{"compound": "(001) trirutile-type Li2TiF6 surface", "system": "film 8.9 angstroms in thickness", "method": "PET-MAD-S 1.6+D3(BJ) (machine-learned potential)", "surface energy [J/m²]": 0.47}
{"compound": "Ca3NbO4", "space_group": "#221", "system": "Mg replacing Ca, 1 in every 12 substituted", "method": "r2SCAN+SOC", "density of states within about 0.4 eV of the Fermi level [states/eV per atom]": 0.393}
{"compound": "FeSi-type CrSi", "method": "MACE-MPA-0 (machine-learned potential)", "volume [Å³ per atom]": 12.5, "observed": "volume 12.33 Å³/atom (diffraction)"}
{"compound": "Mg3CdH5F3", "space_group": "Amm2", "system": "neutral H vacancy (site 2 of 2), 24-atom cell", "method": "mBJ", "net spin moment of the cell [μB]": 1, "largest spin moment on one atom [μB]": 0.155}